Calculated properties

We ran LDA on cubic KTaO3 (starting from the Pm-3m structure) and found that its average volume per atom is 12.4 A^3/atom. Experiment gives it a volume of 12.69 Å³/atom (298 K, diffraction).
We ran r2SCAN+D3(BJ)-ATM on yttrium nitride (Y5N4) (space group R-3m) and found that its average volume per atom is 16.6 A^3/atom.
When sodium calcium lead chloride (Na2CaPbCl6) (space group R3) is calculated with PBEsol+D3(BJ) (remark: doubtful: it includes the strain energy of another functional's geometry), the formation energy from the elements is -1.89 eV per atom.
When GaAl3PAs3 (space group Cm) (biaxially strained by -0.5% in the (010) plane) is calculated with GGA-PBEsol (remark: without LO-TO splitting), the highest-frequency Γ mode without LO–TO splitting is 418 cm^-1.
We ran HSE on NiTi (space group P21/m) (+2% uniaxial strain along [100], other dimensions held) and found that its lowest optical phonon frequency at Γ (imaginary shown as negative) is 158.2 cm^-1.
When La2Cu2GeGa (space group P-6m2) is calculated with r²SCAN, the ρλ figure of merit for c-axis transport is 53.49 10⁻¹⁶ Ω m².
When Ba2ZrTiO6 (space group Fm-3m) (-1.5% uniaxial strain along [111]) is calculated with r²SCAN, the a-axis length is 8.170 angstrom, the ρ is 6.210 g/cm^3, the average nearest-neighbor distance ⟨dNN⟩ is 2.170 angstrom, the shortest Zr–X distance (X in the first shell) is 2.103 angstrom, the d_max from Zr to its first coordination shell is 2.103 angstrom and the average Poisson strain is 0.367 %.
We ran MS0 on rock-salt CaO (biaxially strained by -1% in the (111) plane) and found that its average volume per atom is 13.9 A^3/atom. When unstrained CaO (Fm-3m) is measured, the volume is 13.92 Å³/atom (298 K, diffraction).
When LaNi2PC (space group Cmcm) is calculated with GGA-PBEsol, the calculated E_gap is 0.00 eV.
When AgCu2SbTe4 (space group I-42m) ((110) biaxial strain, ε∥ = +1.5%, ε⊥ = 0) is calculated with GGA-PBEsol, the lowest optical phonon frequency at Γ (imaginary shown as negative) is 42.56 cm^-1.
We ran SCAN on Sn6SiO8 (space group F-43m) and found that its calculated direct gap Eg,dir is 2.017 eV.
We ran GGA-PBEsol on ZnGeO3 (space group Amm2) ([010] axis strained uniaxially by +0.8%) and found that its calculated direct gap Eg,dir is 1.356 eV.
When Cd2Zn4SeS5 (space group P1) (+2% uniaxial strain along [001]) is calculated with r²SCAN, the average volume per atom is 22.0 A^3/atom.
When the Sr-In-Ag-Pd compound SrIn4AgPd2 (space group Immm) is calculated with PET-OMat-S (machine-learned potential), the formation energy from the elements is -0.46 eV per atom.
We ran LDA on the Ti-Rh compound TiRh5 (space group Cmmm) ([001] axis strained uniaxially by +2%) and found that its electronic DOS in a window of about ±0.2 eV centered on the Fermi energy is 1.063 states/eV per atom, its strain energy Es is 4.776 meV/atom and its uniaxial stress σ (positive in tension) is 5.516 GPa.
We ran r²SCAN on Al5C3N (space group P63mc) ((0001) biaxial strain, ε∥ = +2%, ε⊥ = 0) and found that its static εr is 15.2.